rSCAN gives T2-V5B2Si a density of states N(E) averaged over approximately E_F ± 0.4 eV of 0.437 states/eV per atom. r²SCAN gives rhombohedral LuScNi2Sb2 (11-20) (R3m, rhombohedral) (8.6 Å thin film) a valence band maximum below the vacuum level of 3.74 eV. PBEsol predicts that TaMo (Pm-3m) has a V/N of 16.3 A^3/atom. PBE gives Si-site In (site 2 of 3) in trigonal TaSiC2 (P3m1, trigonal) (substituted fraction x = 1/12) a substitutional energy of 2.73 eV. PBE0@PBE gives S-site P (next to 1 Ca and 3 Cd) in trigonal CdHgCa2S4 (P3m1, trigonal) (substituted fraction x = 1/16) a calculated energy gap between occupied and unoccupied states of 1.842 eV, a total spin moment per cell of 1 μ_B and a largest local spin magnetic moment μ_spin of 0.272 μ_B. PBEsol predicts that the (11-20) surface of Sn2SSe (R-3m) (8.3 Å film) has an electron affinity χ of 3.82 eV. PBE+D3(BJ) gives a nanosheet of monoclinic SnPtSe4 (P2/m, monoclinic) (2 monolayers) a calculated energy band gap of 0.66 eV. LDA gives rhombohedral SnSiGe2 (R3m, rhombohedral) a lattice parameter a of 4.087 Å and a lattice parameter c of 40.18 Å. PBE gives hexagonal HfVN2 (11-20) (P-6m2, hexagonal) (4.4 Å thin film) (remark: doubtful: it includes the strain energy of another functional's geometry) a surface energy σ of 2.15 J m⁻². As measured, AsF5 (P63/mmc) has a volume of 15.42 Å³/atom (diffraction). SevenNet-0+D3(BJ) (machine-learned potential) predicts that tetragonal arsenic pentafluoride (AsF5) (I4/m, tetragonal) has a V/N of 13.9 A^3/atom. As measured, bulk HfO2 (monoclinic, P21/c) has a smallest direct gap of 5.61 eV (powder, 300 K, diffuse reflectance). r²SCAN gives t-hafnia (1 0 0) (7.1 Å thin film) a calculated smallest valence-to-conduction band gap at the same k-point of 4.401 eV. r2SCAN+D3(BJ)-ATM gives N-site C (site 2 of 4) in trigonal MoWN2 (P3m1, trigonal) (substituted fraction x = 1/16) a density of states N(E) averaged over approximately E_F ± 0.4 eV of 0.332 states/eV per atom.